## monoclinic AgGdSrS$_3$ [C2/m]
HSE06 results
calculated least direct gap: 1.81 eV

## monoclinic vanadium oxydifluoride [P2]
HSE06 results
calculated least direct gap: 3.78 eV

## monoclinic BaAs$_2$S$_4$ [P2$_1$/c]
HSE06 results
calculated least direct gap: 2.26 eV
calculated band gap with spin-orbit coupling: 2.17 eV

## C4H2O4N2 [P21/c]
HSE06 results
calculated least direct gap: 3.81 eV
calculated band gap with spin-orbit coupling: 3.78 eV

## monoclinic niobium pentoxide [P2$_1$/m]
HSE06 results
calculated least direct gap: 4.32 eV
calculated band gap with spin-orbit coupling: 4.09 eV
experimental value: Nb2O5 (orthorhombic T-phase, Pbam): band gap = 3.42 eV (powder, UV-vis spectroscopy); Nb2O5 (phase not stated): band gap = 3.4 eV (approximate)

## tetragonal RhPbAgF$_6$ [P4$_2$nm]
r2SCAN results
calculated least direct gap: 1.97 eV
calculated band gap with spin-orbit coupling: 1.79 eV

## monoclinic VNb$_3$Mn$_2$O$_{12}$ [Pc]
r²SCAN+U results
calculated least direct gap: 1.39 eV

## Ca2NF [I41/amd]
HSE06 results
calculated least direct gap: 3.19 eV
calculated band gap with spin-orbit coupling: 2.82 eV

## tetragonal Ce$_2$PoO$_2$ [I4/mmm]
r2SCAN results
calculated least direct gap: 0.49 eV
calculated band gap with spin-orbit coupling: 0.31 eV

## CaNb(PO4)2 [C2/m]
HSE06 results
calculated least direct gap: 2.48 eV

## triclinic WBa$_2$N$_3$ [P-1]
HSE06 results
calculated least direct gap: 1.32 eV
calculated band gap with spin-orbit coupling: 1.29 eV
calculated least direct gap with spin-orbit coupling: 1.33 eV

## trigonal AcCs$_3$As$_2$O$_6$ [P-3m1]
HSE06 results
calculated least direct gap: 4.63 eV
calculated band gap with spin-orbit coupling: 4.53 eV
calculated least direct gap with spin-orbit coupling: 4.61 eV

## monoclinic MnCuCl$_5$ [C2/c]
HSE06 results
calculated least direct gap: 0.99 eV

## triclinic CuMn$_2$As$_2$O$_8$ [P-1]
HSE06 results
calculated least direct gap: 2.80 eV

## monoclinic LiPSeS$_2$ [C2/m]
HSE06 results
calculated least direct gap: 2.59 eV
calculated band gap with spin-orbit coupling: 2.35 eV

## monoclinic AgRb$_2$Cs$_3$Cl$_6$ [C2/m]
HSE06 results
calculated least direct gap: 4.70 eV
calculated band gap with spin-orbit coupling: 4.67 eV

## monoclinic HfAg$_2$Tl$_2$Te$_4$ [C2/m]
HSE06 results
calculated least direct gap: 0.61 eV
calculated band gap with spin-orbit coupling: 0.49 eV
calculated least direct gap with spin-orbit coupling: 0.51 eV

## β-vanadium pentoxide
GW (G₀W₀@r²SCAN) results
calculated least direct gap: 3.13 eV
quasiparticle weight at valence top: 0.71
quasiparticle weight at conduction bottom: 0.71
experimental value: V2O5 (Pmmn): smallest direct gap = 2.3 eV (powder, diffuse reflectance)

## monoclinic Ti$_2$InI$_6$ [C2]
HSE06 results
calculated least direct gap: 1.02 eV
calculated band gap with spin-orbit coupling: 0.90 eV

## triclinic C$_{24}$H$_{30}$Dy$_2$O$_{18}$P$_6$ [P-1]
r²SCAN+rVV10 results
remark: 4f levels left out
calculated least direct gap: 4.24 eV

## trigonal Mn$_2$Tl$_3$GeCl$_9$ [P-3m1]
HSE06 results
calculated least direct gap: 3.86 eV
calculated band gap with spin-orbit coupling: 3.37 eV

## tetragonal Cu$_2$HoGdO$_2$Se$_2$ [P4mm]
HSE06 results
remark: 4f levels left out
calculated least direct gap: 2.39 eV

## tetragonal Mn$_3$K$_4$Cl$_{10}$ [I4/mmm]
HSE06 results
calculated least direct gap: 5.59 eV

## cubic SnFeW [F-43m]
HSE06 results
calculated least direct gap: 1.67 eV
calculated band gap with spin-orbit coupling: 0.82 eV
calculated least direct gap with spin-orbit coupling: 1.40 eV